First-principles data

Task: estimate the HSE03 result for Pt2NiGa [I4/mmm].
Answer: magnetization M 0.37 μB per atom

Q: What does HSE06 give for Co4Fe2AlGa [P4/mmm] ((1+1) SL)?
A: The theoretical electronic band gap is 0.00 eV.

Q: What does r2SCAN+SOC give for BaSrAu2P2 [Pmm2] (2 + 2 superlattice)?
A: The density of states within about 0.4 eV of the Fermi energy is 0.200 states/eV per atom.

Q: What does PBEsol give for Mn4FeCoNi2 [Pmmm] (1 + 1 superlattice) (remark: doubtful)?
A: The mean atomic volume is 10.3 A^3/atom.

Task: estimate the AM05 result for MoWCr2Ni2 [Pmma] ((2+2) SL).
Answer: density of states within about 0.4 eV of the Fermi energy 1.131 states/eV per atom

Q: What does HSE06 give for LaTaO4 [P2/c]?
A: The mean atomic volume is 13.7 A^3/atom.
In experiments on LaTaO4 (Cmc21), the volume is 13.70 Å³/atom (diffraction).

Q: What does r2SCAN give for Ti4Cu3Ni3 [Cmmm] ((1+1) SL)?
A: The magnetization M is 0.10 μB per atom.

Q: What does r2SCAN give for AgAuCu2Co2Sn2 [Pmmm] ((2+2) SL)?
A: The crystallographic density Dx is 10.58 g/cm³, the nearest-neighbor distance averaged over all atoms is 2.695 Å, the a-axis lattice constant is 4.125 Å, the unit-cell parameter b is 4.277 Å, the lattice parameter c is 14.00 Å and the Ag–neighbour distance averaged over the 12 closest atoms is 2.812 Å.